Calculated properties

Task: estimate the DFT (PBEsol) result for WMoRuPt in Ama2.
Answer: lowest q = 0 optical phonon frequency ν_opt (minus sign if imaginary) 73.92 cm^-1

Task: estimate the hybrid DFT (HSE06) result for CsAuMgTe2 in Cmme (under biaxial strain of -1.5% in the (010) plane) (remark: without LO-TO splitting).
Answer: highest-frequency Γ mode without LO–TO splitting 285 cm^-1

Q: What does DFT (r2SCAN) give for Mn4Co3Ni in P4/mmm?
A: The lowest q = 0 optical phonon frequency ν_opt (minus sign if imaginary) is 114.4 cm^-1.

Q: What does r2SCAN+SOC give for c-Zr3N4 in I-43d (-1% biaxial strain in the (001) plane)?
A: The mean atomic volume is 11 Å3/atom.
Measurements on unstrained Zr3N4 (I-43d) find a volume of 10.94 Å³/atom (diffraction).

Task: estimate the TPSSh result for Al2Se3 in R-3m.
Answer: theoretical energy band gap 1.2 eV
Experiment gives Al2Se3 (wurtzite, P63mc) a band gap of 3.1 eV (298 K).

Q: What does PET-OMAD-S (machine-learned potential) give for La2SrSnO6 in R-3?
A: The mean atomic volume is 16 Å3/atom.

Task: estimate the Stillinger-Weber (force field) result for HgCd3Se3Te in P3m1.
Answer: mean atomic volume 29 Å3/atom

Q: What does MACE-MPA-0 (machine-learned potential) give for Y3LuGa4 in Cm?
A: The mean atomic volume is 24 Å3/atom.

Task: estimate the DFT (PBEsol) result for Ba2RuInO6 in Fm-3m (under biaxial strain of +1.5% in the (111) plane) (remark: not the ground state).
Answer: largest atomic spin magnetic moment 1.624 μ_B, strain energy Es 5.077 meV atom⁻¹ and direction-averaged in-plane stress σip (positive for tension) 3.906 GPa

Q: What does r2SCAN+D3(BJ)-ATM give for CsLuS2O8 in P-3m1?
A: The static relative permittivity is 6.

Q: What does PET-OMAD-S (machine-learned potential) give for BaCd2N2 in P-3m1?
A: The lowest q = 0 optical phonon frequency ν_opt (minus sign if imaginary) is 85.86 cm^-1.

Task: estimate the DFT (r2SCAN) result for AgAlSe2 in P-4m2 ((001) in-plane biaxial strain of +2.4%, no out-of-plane cell relaxation).
Answer: mean nearest-neighbour distance 2.507 Å, min. Al–1NN distance 2.446 Å and maximum first-shell Al–neighbour separation r_max 2.446 Å

Task: estimate the DFT (PBEsol) result for Zn2GeO4 in Pbam.
Answer: ΔHf -1.6 eV/atom

Task: estimate the r2SCAN+D3(BJ) result for YLu2F3Br6 in C2/m.
Answer: unit-cell edge length a 5.857 Å, b lattice parameter 12.95 Å, cell parameter along the c axis 9.101 Å, D_calc 4.869 g cm⁻³, mean nearest-neighbour distance 2.436 Å and lattice parameter β (conventional cell) 105.5 deg

Task: estimate the PET-MAD-S 1.6 (machine-learned potential) result for AgSbSn2 in P4/mmm (remark: doubtful: it relaxed to a cell whose proportions differ from the given one's by over 8%).
Answer: mean atomic volume 25 Å3/atom

Task: estimate the PET-MAD-S 1.6 (machine-learned potential) result for LiSnAs in P6_3mc (remark: without LO-TO splitting).
Answer: highest-frequency Γ mode without LO–TO splitting 275 cm^-1